Calculated properties

| crystal | space group | case | method | remark | result | measured |
|---|---|---|---|---|---|---|
| Ga₂AlPAs₂ | I4̄m2 | +3% biaxial strain parallel to (001), zero out-of-plane strain | r2SCAN | - | elastic strain energy 20.95 meV atom⁻¹; average of the two in-plane principal stresses (tension taken as positive) 4.773 GPa | - |
| BaSiN₂ | P3m1 | keeping the PbSiN₂ lattice | HSE06 | - | calculated smallest direct gap 1.549 eV | unstrained BaSiN2 (Cmce): band gap 4.1 eV (powder, diffuse reflectance) |
| Zr2Ti2Pt3Si5 | C2 | - | RPBE | - | electronic density of states near the Fermi level (within about 0.4 eV) 0.620 states/eV per atom | - |
| ordered ZnSe₀.₅Te₀.₅ | R3m | uniaxial strain ∥ [0001]: +3% | Stillinger-Weber (force field) | - | cell volume per atom 26.0 Å^3/atom | - |
| Zn₃S₂Se | I4̄m2 | - | PBEsol | - | calculated smallest direct gap 1.704 eV | - |
| ordered Ta₀.₅Nb₀.₅P | Imm2 | - | SevenNet-l3i5+D3(BJ) (machine-learned potential) | - | cell volume per atom 15.5 Å^3/atom | - |
| InGaSe2 | P3m1 | -3% uniaxial strain along [11-20] | HSE06@PBE | - | calculated smallest direct gap 1.186 eV | - |
| In₂O₃ | Pbca | - | MACE-MPA-0 (machine-learned potential) | - | cell volume per atom 13.0 Å^3/atom | In2O3 (R-3c): volume 12.61 Å³/atom (diffraction) |
| LaY₂TiO₆ | P3m1 | - | MACE-MPA-0 (machine-learned potential) | without LO-TO splitting | top zone-centre optical mode 496 cm^-1 | - |
| ZrPb₂O | Cmmm | - | AM05 | doubtful: it includes the strain energy of another functional's geometry | formation enthalpy -0.45 eV/atom | - |
| SnO₂ | C2 | - | MACE-MPA-0 (machine-learned potential) | - | cell volume per atom 27.7 Å^3/atom | SnO2 (P42/mnm): volume 11.92 Å³/atom (diffraction) |
| Na₂Pb₂Cl₃I₃ | P4̄m2 | - | LDA | - | cell volume per atom 38.5 Å^3/atom | - |
| hcp Cu | P6₃/mmc | - | r2SCAN | without LO-TO splitting | top zone-centre optical mode 254 cm^-1 | - |
| Ca2TiZrO6 | P4/mmm | - | r2SCAN | - | electron effective mass m* 0.64 m_0 | - |
| BaPbZrNbO₆ | Pmmm | - | PBE | - | electronic density of states near the Fermi level (within about 0.2 eV) 0.305 states/eV per atom | - |
| Ba₂LaAg₅S₆ | C2/m | (001) biaxial strain, ε = -2.4% | PBEsol | - | distance from silver to the furthest atom in its first coordination sphere 2.888 angstrom; (001) out-of-plane strain 1.993 % | - |
| ordered Hf₀.₅Ti₀.₅S₂ | P2/m | +1.5% shear, axes [010] and [001] | rev-vdW-DF2 | without LO-TO splitting | top zone-centre optical mode 346 cm^-1 | - |
| ZnTiIr₂ | Fm3̄m | (111) biaxial strain, ε = -2.4% | r2SCAN | - | elastic strain energy 26.15 meV atom⁻¹; average of the two in-plane principal stresses (tension taken as positive) -12.85 GPa | - |
| Sr₂ZrSnO₆ | P4/mmm | - | PBE | - | calculated band gap E_g 2.66 eV | - |
| In₂GaAs₂Sb | P3m1 | - | LDA | - | electronic density of states near the Fermi level (within about 0.2 eV) 0.070 states/eV per atom | - |
| awaruite (FeNi₃) | - | (001) biaxial strain, ε = -1% | EAM (force field) | - | cell volume per atom 10.3 Å^3/atom | unstrained FeNi3 (Pm-3m): volume 11.14 Å³/atom (diffraction) |
| PtNi₃Si₄ | R3 | (0001) biaxial strain, ε = -4.5% | PET-OMAD-S (machine-learned potential) | - | cell volume per atom 11.8 Å^3/atom | - |
| MoSeTe | P3m1 | - | PET-OMat-S+D3(BJ) (machine-learned potential) | - | cell volume per atom 21.9 Å^3/atom | - |
| NaMo₃Se₃ | P6₃/m | (112̄0) biaxial strain, ε = -0.5% | PBE | - | cell volume per atom 21.6 Å^3/atom | - |
| WMo₂Si₆ | C222 | (010) biaxial strain, ε = +0.5% | PBEsol | - | cell volume per atom 13.4 Å^3/atom | - |
| BaCaTi₂O₆ | I4̄2m | keeping the SrCaTi₂O₆ lattice | HSE06 | - | calculated band gap E_g 3.70 eV | - |
| Rb₄SrSe₂F₂ | P4/mmm | - | PBE+D3(BJ) | - | electron effective mass m* 0.40 m_0 | - |
| NiAl | P213 | - | PBE | - | formation enthalpy -0.63 eV/atom | NiAl (Pm-3m): formation enthalpy -133 kJ/mol (give or take 0.018, at room temperature, by solution calorimetry) |
| ordered Si₀.₅Sn₀.₅ | Pm3̄m | - | PBE | - | cell volume per atom 21.5 Å^3/atom | - |
| SnHgSeTe | Pm | - | rVV10 | - | formation enthalpy -0.19 eV/atom | - |
| ordered Mg₀.₂Zn₀.₈O | R3m | - | PBE | - | cell volume per atom 12.4 Å^3/atom | - |
| PbZrO₃ | I4/m | keeping the PbTiO₃ lattice | PBE | - | m_h* (harmonic average over directions) 1.187 m_0 | - |